- LaNi (Cmcm, #63): vdW-DF mean atomic volume 23.6 Å³ per atom
- BaCd2S3 (Immm, #71): PBEsol mean atomic volume 23.5 Å³ per atom
- Cs2AgAuTe2 (P-6m2, #187): BEEF-vdW mean atomic volume 39.9 Å³ per atom
- BAl3N3P (Amm2, #38): PET-OMat-S (machine-learned potential) mean atomic volume 11.3 Å³ per atom
- Be2Si2P3Sb (C2, #5): PET-OMat-S (machine-learned potential) mean atomic volume 18.6 Å³ per atom
- PbGeS2 (Amm2, #38): SCAN+rVV10 mean atomic volume 22.6 Å³ per atom
- Zr2Ru3Si (R-3m, #166): PET-OMat-S (machine-learned potential) mean atomic volume 16.2 Å³ per atom
- ZrPdNiSi2 (I-4m2, #119): MS-PBEl mean atomic volume 14.7 Å³ per atom
- NbO-type tungsten mononitride: LDA mean atomic volume 11.2 Å³ per atom; vs lab value: WN (P-6m2): volume 10.23 Å³/atom (diffraction)
- 1T-HfSe2 (P-3m1), -0.8% uniaxial strain along [11-20]: LDA mean atomic volume 23.0 Å³ per atom
- MgCu2ZnGa2 (P-3m1, #164): PET-MAD-S 1.6 (machine-learned potential) mean atomic volume 14.9 Å³ per atom
- Cd3Hg2Zn3S8 (P3m1, #156), under an applied pressure of 1.5 GPa: PET-MAD-S 1.6+D3(BJ) (machine-learned potential) mean atomic volume 22.4 Å³ per atom